{"formula": "MgS", "sg": "P63mc", "case": "Mg-site Cu (Cu_{Mg}) (site 1 of 2), 1 in 16", "xc": "B3LYP", "calculated widest gap near the Fermi level [eV]": 3.356, "calculated gap between filled and empty levels [eV]": 0.000, "net spin moment of the cell [μB]": 1, "largest spin moment on one atom [μB]": 0.392}
{"formula": "MgTiSnO5", "sg": "Cmc21", "xc": "DFT-PBE", "remark": "doubtful: it includes the strain energy of another functional's geometry", "formation energy [eV/atom]": -2.32}
{"formula": "rutile-type CrO2", "case": "Cr-site Fe (Fe_{Cr}), 12.5% Fe", "xc": "DFT-PBEsol", "lattice constant a [Å]": 4.384, "lattice constant c [Å]": 2.877, "mean distance from the doped site to its 6 nearest neighbours [Å]": 1.882, "change in volume per atom [%]": -0.923}
{"formula": "HfTeS2", "case": "atomically thin sheet", "xc": "DFT-PBEsol", "density of states within about 0.4 eV of the Fermi level [states/eV per atom]": 0.098}
{"formula": "Ga2AlP2As", "sg": "P3m1", "xc": "DFT (r2SCAN)", "calculated smallest direct gap [eV]": 1.845}
{"formula": "ScAl2InN4", "sg": "Cm", "xc": "PET-OMat-S (machine-learned potential)", "transverse speed of sound in a polycrystal [km/s]": 4.037, "elastic Debye temperature [K]": 610.1}
{"formula": "BC8 Ge", "case": "(110) facet, 5.0 Å film, hydrogen-capped", "xc": "DFT-PBE", "surface energy relative to the bulk and H2 molecules [J/m²]": 0.352}
{"formula": "rutile SnO2", "sg": "P42/mnm", "xc": "HSE06@PBE", "calculated band gap [eV]": 2.38, "experimental value": "band gap 3.5 eV (rutile)"}
{"formula": "C16 Zr2Fe", "case": "Fe-site Cu (Cu_{Fe}), 1 in 8", "xc": "DFT-PBEsol", "density of states within about 0.4 eV of the Fermi level [states/eV per atom]": 1.095}
{"formula": "In6P4SbAs", "sg": "P2", "case": "In-site Pb (Pb_{In}) (next to 1 As, 2 P and 1 Sb), 1 in 12", "xc": "DFT (r2SCAN)", "lattice constant a [Å]": 6.086, "lattice constant b [Å]": 6.084, "lattice constant c [Å]": 9.587, "mean distance from the doped site to its 4 nearest neighbours [Å]": 2.786, "change in volume per atom [%]": 1.852}
{"formula": "Fe2SSe", "sg": "P4mm", "case": "atomically thin sheet, 1 layer", "xc": "PBE+D3(BJ)", "remark": "doubtful", "mean distance to the nearest neighbour [Å]": 2.191, "height between the outermost atoms [Å]": 2.604, "lattice constant a [Å]": 3.609}
{"formula": "Ti2SnCN2", "sg": "P3m1", "xc": "PW91", "density of states within about 0.4 eV of the Fermi level [states/eV per atom]": 0.254}
{"formula": "B2 CoFe", "sg": "Pm-3m", "case": "(110) surface, 10.0 Å film", "xc": "DFT-PBEsol", "remark": "doubtful: it includes the strain energy of another functional's geometry", "surface energy [J/m2]": 2.59}
{"formula": "ZrPtSSe3", "sg": "P3m1", "case": "neutral S on the Se site (S_{Se}) (site 2 of 3), 24-atom cell", "xc": "rev-vdW-DF2", "density of states within about 0.4 eV of the Fermi level [states/eV per atom]": 0.145}
{"formula": "CoTiO3", "sg": "R-3", "xc": "DFT-PBEsol", "density of states within about 0.4 eV of the Fermi level [states/eV per atom]": 0.501, "spin polarisation near the Fermi level [%]": -96.66, "largest spin moment on one atom [μB]": 2.490, "experimental value": "ordered moment 3.08 μB (ilmenite, for Co, 1.5 K, neutron powder diffraction)"}
{"formula": "PNbS4", "sg": "I-4", "case": "(100) facet, 11.3 Å film", "xc": "DFT-PBEsol", "remark": "doubtful: the cells may differ in a second way, such as a distortion that only some of them made, so their differences needn't come from the stated change", "ionization potential [eV]": 6.26}
{"formula": "TiMoN2", "sg": "P-6m2", "xc": "DFT-PBEsol", "elastic constant C13 [GPa]": 146.0, "elastic constant C33 [GPa]": 763.2, "elastic constant C44 [GPa]": 222.2, "Poisson's ratio (Hill average)": 0.221, "longitudinal speed of sound in a polycrystal [km/s]": 9.269, "transverse speed of sound in a polycrystal [km/s]": 5.550}
{"formula": "AuCu2Sn", "sg": "Amm2", "case": "neutral vacancy on the Au sublattice (V_{Au}), 32-atom cell, from the pure elements", "xc": "BLYP", "remark": "doubtful: it includes the strain energy of another functional's geometry", "formation energy [eV]": -0.51}
{"formula": "Ba2YTaO6", "sg": "Fm-3m", "case": "(110) facet, 8.9 Å film", "xc": "DFT-PBE", "ionization potential [eV]": 5.30}
{"formula": "CoB", "case": "(100) film, about 8 Å thick", "xc": "DFT-PBE", "lattice constant a [Å]": 3.061, "lattice constant b [Å]": 3.917, "mean distance to the nearest neighbour [Å]": 1.927, "height between the outermost atoms [Å]": 6.691}
{"formula": "RhNiAs", "sg": "P4/nmm", "case": "neutral vacancy on the Ni sublattice (V_{Ni}), 24-atom cell", "xc": "DFT (r2SCAN)", "density of states within about 0.4 eV of the Fermi level [states/eV per atom]": 0.230}
{"formula": "CdZn4Te5", "sg": "I-4m2", "case": "(100) facet, 4.4 Å film", "xc": "DFT-PBE", "electron affinity [eV]": 3.23}
{"formula": "Mo4SeS5Te2", "case": "atomically thin sheet", "xc": "hybrid DFT (HSE06)", "calculated band gap [eV]": 1.95}
{"formula": "P2-NaCoO2", "sg": "P63/mmc", "case": "(11-20) surface, 4.4 Å film", "xc": "PET-OMat-S (machine-learned potential)", "surface energy [J/m2]": 0.98}
{"formula": "LuSi2TaO8", "sg": "I-4", "case": "neutral vacancy on the Si sublattice (V_{Si}) (site 1 of 2), 24-atom cell", "xc": "DFT-PBE", "mean outward shift of the defect site's first shell of neighbours [Å]": 0.146, "largest shift of a host atom [Å]": 0.173}
{"formula": "Ga2AlP3", "sg": "Imm2", "case": "(100) facet, 3.9 Å film", "xc": "DFT-PBEsol", "surface energy [J/m2]": 0.74}
{"formula": "monoclinic Cu2SnS3", "case": "(010) facet, 17.5 Å film", "xc": "PW91", "electron affinity [eV]": 4.64}
{"formula": "Ca3PbF8", "sg": "Pm-3m", "case": "F-site Cl (Cl_{F}), 1 in 16", "xc": "rev-vdW-DF2", "remark": "doubtful: it includes the strain energy of another functional's geometry", "substitution energy [eV]": 3.14}
{"formula": "Ni3Te2", "sg": "P21/m", "case": "(100) facet, 12.2 Å film", "xc": "DFT (r2SCAN)", "surface energy [J/m2]": 0.29}
{"formula": "VMoCo2Si2", "sg": "Pmn21", "case": "(100) facet, 7.1 Å film", "xc": "DFT-PBEsol", "work function [eV]": 4.76}
{"formula": "Ge5Si3C2", "sg": "Cm", "case": "Ge-site Sb (Sb_{Ge}) (site 1 of 5), 20% Sb", "xc": "DFT (r2SCAN)", "lattice constant a [Å]": 19.54, "lattice constant b [Å]": 3.764, "lattice constant c [Å]": 5.030, "mean distance from the doped site to its 4 nearest neighbours [Å]": 2.626, "change in volume per atom [%]": 5.203}
{"formula": "HfSnSi2O8", "sg": "I-4m2", "case": "neutral O vacancy (3-fold site), 36-atom cell", "xc": "DFT-PBEsol", "calculated widest gap near the Fermi level [eV]": 1.962, "calculated gap between filled and empty levels [eV]": 1.962}